DFT results

Experimentally, unstrained ZnS (F-43m) has a highest zone-centre phonon of 277.5 cm⁻¹ (16 K, Raman scattering). ZnS (space group P3m1) (+5.4% [0001]/[1-100] shear strain) was studied in PBEsol (remark: without LO-TO splitting), where its top zone-centre optical mode equals 337 cm-1.
TaVMn (space group Imma) was studied in WC (remark: doubtful: it includes the strain energy of another functional's geometry), where its E_f equals -0.24 eV per atom.